Calculated properties

- Fe7Co in Fm-3m, #225: OFR2 net magnetic moment μ 2.51 Bohr magnetons per atom
- SrMnSn in P4/nmm, #129, under 1 GPa: r²SCAN volume per atom 27.5 Å3/atom; vs expt.: SrMnSn (P4/nmm) at ambient pressure: volume = 27.89 Å³/atom (diffraction)
- TlCuBrI in P3m1: r²SCAN electron effective mass 0.53 mₑ
- ScGaH4F2 in I4/mmm, #139: HSE06 (remark: doubtful) directionally averaged hole effective mass (harmonic mean) 0.540 mₑ